When Ga2NP in R3m (-2% uniaxial strain along [1-100]) is calculated with r2SCAN meta-GGA, the volume is 15.5 Å³ per atom.
We ran GGA-PBEsol on Sr₂NiCuSb₂ in #187 (remark: doubtful) and found that its resistivity from phonons at 300 K (along c) is 394.0 μΩ cm.
We ran r2SCAN meta-GGA on Na₂MgZnSTe₂ in #8 and found that its static dielectric constant is 12.2.
When CoNiCu2 in I-4m2 is calculated with WC, the density of states within about 0.2 eV of the Fermi level is 1.263 states/eV per atom, the mean Fermi velocity is 2.087 10⁵ m/s, the spin polarisation near the Fermi level is -72.67 % and the largest spin moment on one atom is 1.589 μB.
When ScPdSi in P63/mmc (on the lattice of LaPdSi) is calculated with r2SCAN meta-GGA, the mean distance to the nearest neighbour is 2.723 Å and the mean distance from the Sc site to its 12 nearest neighbours is 3.273 Å.
We ran r2SCAN meta-GGA on NiRuAl₂ in #119 and found that its calculated band gap is 0.00 eV.
We ran EAM (force field) on Mo₃Al in #63 and found that its lowest optical phonon at the zone centre (negative if imaginary) is 139.3 cm⁻¹.
When RhCuTe4 in P2/m (at 4 GPa) is calculated with optB88-vdW, the density of states within about 0.2 eV of the Fermi level is 0.420 states/eV per atom.
When Rb₂MgSiS₄ in #121 is calculated with PET-OMAD-S (machine-learned potential), the bulk modulus is 28 GPa.
We ran HISS on calcium titanate-type magnesium aluminate (+2.25% uniaxial strain along [100], other dimensions held) and found that its calculated smallest direct gap is 8.264 eV.
When Pb₃SnS₂Se₂ in #65 is calculated with rev-vdW-DF2, the formation energy is -0.62 eV per atom.
When Cs₂Na₂SIBr in #107 is calculated with GGA-PBEsol (remark: doubtful), the hole mass (harmonic mean over directions) is 2.209 m_e.
When Cu2Tl2STe3 in C2 is calculated with r2SCAN meta-GGA, the density is 6.814 g/cm³, the mean distance to the nearest neighbour is 2.486 Å, the lattice constant a is 13.71 Å, the lattice constant b is 6.148 Å, the lattice constant c is 6.143 Å and the β of the conventional cell is 116.5 °.
We ran SevenNet-0 (machine-learned potential) on BaRh3Ga2 in P6/mmm and found that its bulk modulus is 104 GPa.
We ran HSE06 hybrid DFT on Zr₂Pt₂S₂Te₅Se in #8 and found that its volume is 27.1 Å³ per atom.
When Cs₃CuF₆ in #2 (at 2 GPa) is calculated with HISS, the largest spin moment on one atom is 1.355 μB.
We ran TM on W₂P in #140 (on the lattice of W2B) and found that its density of states within about 0.2 eV of the Fermi level is 0.522 states/eV per atom.
When Sr₂LaAgF₈ in #139 is calculated with PET-MAD-S 1.6+D3(BJ) (machine-learned potential), the volume is 15.8 Å³ per atom.
We ran GGA-PBEsol on CaYCdAg in #216 and found that its bulk modulus is 54 GPa.
When ordered Cd₀.₂Zn₀.₈S in #160 is calculated with HISS, the calculated band gap is 3.27 eV. In experiments on Cd0.2Zn0.8S (alloy, F-43m), the band gap is 3.25 eV (film, 190 nm, optical absorption).
We ran SG4 on Ga₃AlPN₃ in #6 and found that its lowest optical phonon at the zone centre (negative if imaginary) is 88.41 cm⁻¹.
We ran PET-MAD-S 1.6 (machine-learned potential) on Ta₃W₂Ru in #156 and found that its bulk modulus is 207 GPa.
We ran TPSSh on InAl₂PAs₂ in #44 (at 4 GPa) and found that its calculated band gap is 2.03 eV.
We ran HISS on NbV₂C₂ in #166 and found that its volume is 10.7 Å³ per atom.